Calculated properties

Calculations on C2 Hf1 N1 Zr2 in P3m1 with PET-OMAD-S (machine-learned potential) yield a lowest zone-centre optic mode frequency (negative when imaginary) of 119.1 cm^-1. With DFT-r2SCAN, we obtain for yttrium scandium gallium nitride (YScGaN₃) in P3m1 a lowest zone-centre optic mode frequency (negative when imaginary) of 64.35 cm^-1. With GFN1-xTB (tight binding), we obtain for Sn3Si4Ge7 in R3m (R3m order with 29% unlike pairs) a lowest zone-centre optic mode frequency (negative when imaginary) of 24.40 cm^-1. Calculations on the Li-Ag compound LiAg₃ in Pm-3m with PET-MAD-S 1.6 (machine-learned potential) yield a lowest zone-centre optic mode frequency (negative when imaginary) of 81.29 cm^-1. With PET-OMat-S+D3(BJ) (machine-learned potential), we obtain for indium gallium selenide (InGaSe₂) in P6₃mc (ε_biax = -1.5% in the (0001) plane) a lowest zone-centre optic mode frequency (negative when imaginary) of 18.29 cm^-1. With DFT-PBE, we obtain for La2PbSnO6 in R-3 a lowest zone-centre optic mode frequency (negative when imaginary) of 73.79 cm^-1. Calculations on NaLi2H3 in P-3m1 (+2% uniaxial strain along [11-20]) with DFT-PBEsol yield a lowest zone-centre optic mode frequency (negative when imaginary) of 154.6 cm^-1 and an average ε∞ of 3.907. Calculations on molybdenum zirconium nitride (MoZrN₂) in P-6m2 with DFT-PBEsol yield a lowest zone-centre optic mode frequency (negative when imaginary) of 135.7 cm^-1. Calculations on strontium calcium oxide (SrCaO₂) in R-3m (external pressure of 6 GPa) with DFT-r2SCAN yield a lowest zone-centre optic mode frequency (negative when imaginary) of 155.7 cm^-1. With MACE-MPA-0 (machine-learned potential), we obtain for Al1 As2 In2 Sb1 in P3m1 (ε_biax = -0.8% in the (0001) plane) a lowest zone-centre optic mode frequency (negative when imaginary) of 31.44 cm^-1. With PET-OMAD-S (machine-learned potential), we obtain for HgZn2SeTe2 in P3m1 (+4.5% biaxial strain in the (10-10) plane, other dimensions held) a lowest zone-centre optic mode frequency (negative when imaginary) of 28.90 cm^-1. Calculations on 2H-SnS₂ in P-3m1 (shear strain of +1.5% between the [11-20] and [1-100] directions) with PBE+D3(BJ) yield a lowest zone-centre optic mode frequency (negative when imaginary) of 195.7 cm^-1, an average ε∞ of 8.062 and an orientationally averaged refractive index in the long-wavelength limit of 2.839. Experimentally, unstrained SnS2 (P-3m1) has an electronic permittivity of 5.7 (along c) and a refractive index of 2.85 (in the basal plane). Calculations on Ge1 Si3 in Fmm2 with DFT-PBEsol yield a lowest zone-centre optic mode frequency (negative when imaginary) of 113.1 cm^-1. With DFT-PBE, we obtain for Ag1 Cl1 I1 Na1 in R3m (external pressure of 2 GPa) a lowest zone-centre optic mode frequency (negative when imaginary) of 51.66 cm^-1. Calculations on scandium gallium nitride (ScGaN₂) in P3m1 (constrained to the InGaN₂ lattice) with PET-OMAD-S (machine-learned potential) yield a lowest zone-centre optic mode frequency (negative when imaginary) of 134.4 cm^-1. Calculations on scandium indium nitride (Sc₂InN₃) in I4/mmm (ε_biax = -0.5% in the (001) plane) with DFT-PBE yield a lowest zone-centre optic mode frequency (negative when imaginary) of 132.2 cm^-1.